Simulation summary

We ran RS-DDH on Cu3TaSe2STe (Cm) and found that its theoretical band gap is 2.31 eV.
We ran HSE on LaSbS2F2 (Pmn21) (+0.75% biaxial strain in the (001) plane) and found that its theoretical band gap is 2.54 eV.
When diamond (carbon) (+1.12% shear strain between [001] and [110]) is calculated with N12, the theoretical band gap is 4.36 eV. When unstrained C (diamond, Fd-3m) is measured, the band gap is 5.4 eV (300 K).
When Ba2Sc2O5 (P4/mmm) (at 9 GPa) is calculated with LDA, the theoretical band gap is 1.59 eV.
We ran TM on trilithium niobate (I4/mmm) (-0.75% biaxial strain in the (110) plane) and found that its theoretical band gap is 1.21 eV.
We ran optPBE-vdW on HfZrSn2Se4Te4 (C2/m) and found that its theoretical band gap is 0.00 eV.
We ran HSE on LaCuSnS3 (P2_1/m) and found that its theoretical band gap is 1.95 eV.
We ran HSE on metacinnabar (mercuric sulfide) (-0.5% uniaxial strain along [001]) and found that its theoretical band gap is 0.40 eV. Measurements on HgS (F-43m) find an optical gap of 0.54 eV (film, absorption edge from transmission and reflection).